NaAlSiO₄ (No. 82)
functional: DFT-PBEsol
ε(0): 5.9
measured: NaAlSiO4 (nepheline, P63): static permittivity = 6.2 (at 50 Hz)

Mn3SeS2 (Imm2)
functional: HSE06+D3
calculated energy band gap: 3.09 eV

Li₃BaCu₂Si₂ (No. 166)
functional: r2SCAN+rVV10
ρ_calc: 3.79 g/cm3
E_coh per atom: 3.40 eV per atom
DOS at the Fermi level: 0.214 per eV per atom

TaMoRe2 (Fm-3m)
functional: DFT (r2SCAN)
V/N: 15.7 Å³/atom

PdGeS (No. 29)
functional: DFT (r2SCAN)
ρ_calc: 6.77 g/cm3
energy relative to competing phases: -29 meV per atom
E_coh per atom: 4.14 eV per atom

Na₆CdTe₄ (No. 111)
functional: r2SCAN+rVV10
formation energy from the elements: -0.94 eV per atom

MgHg₂ (No. 139)
functional: DFT (r2SCAN)
integrated solar absorptance A_sol of an optically flat surface: 22 %
negative of the ratio of the real to the imaginary part of the permittivity at 633 nm: 1.02
optical reflectance for 633 nm light: 77 %
luminous transmittance in daylight (10 nm film): 15 %
difference in %R between polarizations (λ = 633 nm): 11 points
E_p,mid/E_p,max of the three principal plasma energies: 1

dicobalt boride (No. 140)
functional: r2SCAN+rVV10
maximum atomic magnetic moment μ_max: 1.42 μB
spontaneous magnetization: 1.21 T
magnitude of the spin polarisation of the Fermi-level density of states: 48 %
measured: ordered moment = 0.76 μB (tetragonal I4/mcm, for Co, magnetization), saturation moment per atom = 0.507 μB (Al2Cu type, bulk magnetic measurements)